{"formula": "Cu2HgGeSeS3", "sg": "Cm", "xc": "an independent-particle absorption spectrum (r2SCAN, shifted to HSE06's gap)", "computed height of the onset of absorption above the band gap [eV]": 0.02, "birefringence at 589 nm": 0.148, "refractive index at 589 nm": 3.29}
{"formula": "Al1 Bi1 Mn1 O5", "sg": "Pbam, No. 55", "case": "gap: HSE06, wavelength: 589, thickness: 500", "xc": "an independent-particle absorption spectrum (r2SCAN+U, shifted to HSE06's gap)", "computed height of the onset of absorption above the band gap [eV]": 0.46, "refractive index at 589 nm": 2.50, "birefringence at 589 nm": 0.105}
{"formula": "Na2 Np1 Se3", "sg": "C2/m, No. 12", "case": "gap: HSE06, wavelength: 248, thickness: 500", "xc": "an independent-particle absorption spectrum (r2SCAN+rVV10, shifted to HSE06's gap)", "computed height of the onset of absorption above the band gap [eV]": 0.11, "refractive index at 248 nm": 2.42, "birefringence at 248 nm": 0.286}
{"formula": "orthorhombic Ba₂In₂O₅", "case": "gap: own, wavelength: 589, thickness: 500", "xc": "DFT-r2SCAN", "computed height of the onset of absorption above the band gap [eV]": 0.82, "computed Kane energy of the transition across the least direct gap [eV]": 0.00, "refractive index at 589 nm": 2.06, "birefringence at 589 nm": 0.095}
{"formula": "hexagonal FeInO₃", "sg": "P6₃/mmc, No. 194", "case": "gap: HSE06, wavelength: 589, thickness: 200", "xc": "an independent-particle absorption spectrum (r2SCAN+U, shifted to HSE06's gap)", "computed height of the onset of absorption above the band gap [eV]": 0.10, "refractive index at 589 nm": 2.20, "birefringence at 589 nm": 0.039}
{"formula": "Al1 Cd1 S1 Sb1", "sg": "R3m, No. 160", "xc": "an independent-particle absorption spectrum (r2SCAN, shifted to G0W0's gap)", "computed height of the onset of absorption above the band gap [eV]": 0.98, "birefringence at 589 nm": 0.067, "refractive index at 589 nm": 2.90}
{"formula": "Cu3 Sc1 Se3", "sg": "R3̄, No. 148", "case": "gap: HSE06, wavelength: 589, thickness: 500", "xc": "an independent-particle absorption spectrum (r2SCAN, shifted to HSE06's gap)", "computed height of the onset of absorption above the band gap [eV]": 0.21, "refractive index at 589 nm": 3.94, "birefringence at 589 nm": 0.324}
{"formula": "B2 Ca1 O6 Zr1", "sg": "R3̄, No. 148", "xc": "an independent-particle absorption spectrum (r2SCAN, shifted to HSE06's gap)", "computed height of the onset of absorption above the band gap [eV]": 0.04, "birefringence at 589 nm": 0.072, "refractive index at 589 nm": 1.79}
{"formula": "Ca1 N6", "sg": "Fddd, No. 70", "xc": "an independent-particle absorption spectrum (r2SCAN, shifted to HSE06's gap)", "computed height of the onset of absorption above the band gap [eV]": 0.54, "birefringence at 589 nm": 0.738, "refractive index at 589 nm": 1.98}
{"formula": "In1 P1", "xc": "an independent-particle absorption spectrum (r2SCAN+rVV10, shifted to HSE06's gap)", "computed height of the onset of absorption above the band gap [eV]": 0.04}
{"formula": "Mg2HgCdS4", "sg": "I-42m", "xc": "an independent-particle absorption spectrum (r2SCAN+rVV10, shifted to HSE06's gap)", "computed height of the onset of absorption above the band gap [eV]": 0.03, "birefringence at 589 nm": 0.012, "refractive index at 589 nm": 2.36}
{"formula": "Sn4GeTe4Se", "sg": "R3m", "case": "gap: own, wavelength: 589, thickness: 500", "xc": "DFT-r2SCAN", "computed height of the onset of absorption above the band gap [eV]": 0.27, "computed Kane energy of the transition across the least direct gap [eV]": 1.11, "refractive index at 589 nm": 6.00, "birefringence at 589 nm": 0.348}
{"formula": "SrZrO3", "sg": "Pnma", "case": "gap: HSE06, wavelength: 589, thickness: 500", "xc": "an independent-particle absorption spectrum (r2SCAN, shifted to HSE06's gap)", "computed height of the onset of absorption above the band gap [eV]": 0.18, "refractive index at 589 nm": 2.02, "birefringence at 589 nm": 0.010}
{"formula": "O9 Ti2 V4", "sg": "P3̄c1, No. 165", "case": "gap: HSE06, wavelength: 540, thickness: 500", "xc": "an independent-particle absorption spectrum (r2SCAN+U, shifted to HSE06's gap)", "computed height of the onset of absorption above the band gap [eV]": 0.01, "refractive index at 540 nm": 2.75, "birefringence at 540 nm": 3.076}
{"formula": "Ba1 Ge3 O9 Sn1", "sg": "P6̄c2, No. 188", "case": "gap: HSE06, wavelength: 589, thickness: 500", "xc": "an independent-particle absorption spectrum (r2SCAN, shifted to HSE06's gap)", "computed height of the onset of absorption above the band gap [eV]": 0.73, "refractive index at 589 nm": 1.72, "birefringence at 589 nm": 0.003}
{"formula": "GaAlN2", "sg": "P3m1", "xc": "an independent-particle absorption spectrum (r2SCAN+rVV10, shifted to HSE06's gap)", "computed height of the onset of absorption above the band gap [eV]": 0.02, "birefringence at 589 nm": 0.038, "refractive index at 589 nm": 2.15}
{"formula": "TiO₂-II", "sg": "Pbcn, No. 60", "case": "gap: HSE06, wavelength: 589, thickness: 500", "xc": "an independent-particle absorption spectrum (r2SCAN, shifted to HSE06's gap)", "computed height of the onset of absorption above the band gap [eV]": 0.07, "refractive index at 589 nm": 2.51, "birefringence at 589 nm": 0.199, "observed": "TiO2 (phase not stated): refractive index 2.7 (at 632 nm, 298 K); TiO2 (rutile, P42/mnm): size of the birefringence 0.287 (mean value)"}
{"formula": "In2Mo3O12", "sg": "Pbcn", "case": "gap: HSE06, wavelength: 589, thickness: 500", "xc": "an independent-particle absorption spectrum (r2SCAN, shifted to HSE06's gap)", "computed height of the onset of absorption above the band gap [eV]": 0.07, "refractive index at 589 nm": 1.83, "birefringence at 589 nm": 0.007}
{"formula": "ordered SnTe₀.₅S₀.₅", "sg": "P2₁/m, No. 11", "case": "gap: HSE06, wavelength: 589, thickness: 500", "xc": "an independent-particle absorption spectrum (r2SCAN+rVV10, shifted to HSE06's gap)", "computed height of the onset of absorption above the band gap [eV]": 0.20, "refractive index at 589 nm": 5.31, "birefringence at 589 nm": 0.956}
{"formula": "K2Sb4S7", "sg": "C2/c", "xc": "an independent-particle absorption spectrum (r2SCAN, shifted to HSE06's gap)", "computed height of the onset of absorption above the band gap [eV]": 0.39, "birefringence at 589 nm": 0.482, "refractive index at 589 nm": 3.06}
{"formula": "As2 Ba1 Ga2", "sg": "P2₁/c, No. 14", "xc": "an independent-particle absorption spectrum (r2SCAN, shifted to HSE06's gap)", "computed height of the onset of absorption above the band gap [eV]": 0.21, "birefringence at 589 nm": 0.707, "refractive index at 589 nm": 4.54}
{"formula": "huanzalaite (MgWO₄)", "case": "gap: HSE06, wavelength: 589, thickness: 500", "xc": "an independent-particle absorption spectrum (r2SCAN, shifted to HSE06's gap)", "computed height of the onset of absorption above the band gap [eV]": 0.08, "refractive index at 589 nm": 2.14, "birefringence at 589 nm": 0.109, "observed": "refractive index 2.2027 (at 633 nm, greatest principal value, prism coupler)"}
{"formula": "O8 Pb2 Ti3", "sg": "C2/m, No. 12", "xc": "an independent-particle absorption spectrum (r2SCAN, shifted to HSE06's gap)", "computed height of the onset of absorption above the band gap [eV]": 0.75, "birefringence at 589 nm": 0.119, "refractive index at 589 nm": 2.34}
{"formula": "F10 O2 Sn3 Sr1", "sg": "C2/m, No. 12", "xc": "an independent-particle absorption spectrum (r2SCAN, shifted to HSE06's gap)", "computed height of the onset of absorption above the band gap [eV]": 0.60, "birefringence at 589 nm": 0.044, "refractive index at 589 nm": 1.54}
{"formula": "O19 Ta7 Y1", "sg": "P6̄c2, No. 188", "xc": "an independent-particle absorption spectrum (r2SCAN, shifted to HSE06's gap)", "computed height of the onset of absorption above the band gap [eV]": 0.11, "birefringence at 589 nm": 0.070, "refractive index at 589 nm": 2.20}
{"formula": "Ca3AlSb3", "sg": "Pnma", "xc": "an independent-particle absorption spectrum (r2SCAN+rVV10, shifted to HSE06's gap)", "computed height of the onset of absorption above the band gap [eV]": 0.74, "birefringence at 589 nm": 0.478, "refractive index at 589 nm": 4.30}
{"formula": "CuAu-ordered GaAlAs2", "sg": "P-4m2", "xc": "an independent-particle absorption spectrum (r2SCAN, shifted to HSE06's gap)", "computed height of the onset of absorption above the band gap [eV]": 0.11, "birefringence at 589 nm": 0.020, "refractive index at 589 nm": 3.45}
{"formula": "Ba2InSbTe5", "sg": "Pnma", "xc": "an independent-particle absorption spectrum (r2SCAN+rVV10, shifted to HSE06's gap)", "computed height of the onset of absorption above the band gap [eV]": 0.34, "birefringence at 589 nm": 0.842, "refractive index at 589 nm": 3.88}
{"formula": "Ga1 S6 Y3", "sg": "Cmc2₁, No. 36", "xc": "an independent-particle absorption spectrum (r2SCAN, shifted to HSE06's gap)", "computed height of the onset of absorption above the band gap [eV]": 0.25, "birefringence at 589 nm": 0.061, "refractive index at 589 nm": 2.54}
{"formula": "inverse spinel NiFe2O4", "sg": "Imma", "case": "gap: HSE06, wavelength: 589, thickness: 500", "xc": "an independent-particle absorption spectrum (r2SCAN+U, shifted to HSE06's gap)", "computed height of the onset of absorption above the band gap [eV]": 0.56, "refractive index at 589 nm": 2.39, "birefringence at 589 nm": 0.095, "observed": "NiFe2O4 (trevorite, Fd-3m): refractive index 2.3 (at 589 nm)"}
{"formula": "As4 Ga2 Sr3", "sg": "C2/c, No. 15", "case": "gap: own, wavelength: 1550, thickness: 500", "xc": "DFT-r2SCAN", "computed height of the onset of absorption above the band gap [eV]": 0.46, "computed Kane energy of the transition across the least direct gap [eV]": 0.42, "refractive index at 1550 nm": 3.02, "birefringence at 1550 nm": 0.187}
{"formula": "Ba1 Bi2 O6", "sg": "P3̄1m, No. 162", "case": "gap: HSE06, wavelength: 589, thickness: 500", "xc": "an independent-particle absorption spectrum (r2SCAN, shifted to HSE06's gap)", "computed height of the onset of absorption above the band gap [eV]": 0.50, "refractive index at 589 nm": 2.04, "birefringence at 589 nm": 0.073}